Simulation summary

β-tin [I4_1/amd]
functional: DFT-r2SCAN
volume: 28 Å³/atom
experimental value: volume 27.05 Å³/atom (diffraction)

tetragonal TiTa2Ru3 [P4/mmm]
functional: DFT-r2SCAN
volume: 15 Å³/atom

Nowotny–Juza lithium zinc phosphide, -1.5% strain applied along the [111] axis
functional: PET-OMAD-S (machine-learned potential)
volume: 15 Å³/atom
experimental value: unstrained LiZnP (F-43m): volume 16.08 Å³/atom (diffraction)

half-Heusler YNiSb
functional: PET-OMAD-S (machine-learned potential)
volume: 21 Å³/atom
experimental value: volume 20.96 Å³/atom (diffraction)

delafossite CuScO2 [R-3m]
functional: PET-OMAD-S (machine-learned potential)
volume: 13 Å³/atom
experimental value: volume 12.75 Å³/atom (diffraction)

alpha-WB [I41/amd]
functional: DFT-PBE
volume: 10 Å³/atom
experimental value: volume 10.27 Å³/atom (diffraction)

hexagonal CuPt [P-6m2]
functional: DFT-PBEsol
volume: 13 Å³/atom

2H graphite (carbon), biaxial ε∥ = +0.5%, (0001) plane
functional: rev-vdW-DF2
volume: 9 Å³/atom
experimental value: unstrained C (P63/mmc): volume 8.82 Å³/atom (diffraction)

cubic scandium mononitride
functional: DFT-PBE
volume: 11 Å³/atom
experimental value: volume 11.39 Å³/atom (diffraction)

cubic ordered SnTe0.25Se0.75 [Pm-3m]
functional: DFT-PBE
volume: 29 Å³/atom

rhombohedral K4CdSb2 [R-3m]
functional: DFT (LDA)
volume: 41 Å³/atom

orthorhombic indium (In) [Cmce]
functional: DFT-PBEsol
volume: 28 Å³/atom
experimental value: In (I4/mmm): volume 25.49 Å³/atom (diffraction)

tetragonal tantalum phosphide (TaP) [I4_1md], under 8 GPa pressure
functional: PET-OMAD-S (machine-learned potential)
volume: 15 Å³/atom

Li3La [Pm-3m]
functional: PET-OMAD-S (machine-learned potential)
volume: 27 Å³/atom

zinc-blende GaP [F-43m], at 1 GPa
functional: RPBE
volume: 22 Å³/atom
experimental value: GaP (F-43m) at ambient pressure: volume 20.24 Å³/atom (diffraction)

trigonal AgAuSn2 [P-3m1]
functional: DFT-r2SCAN
volume: 23 Å³/atom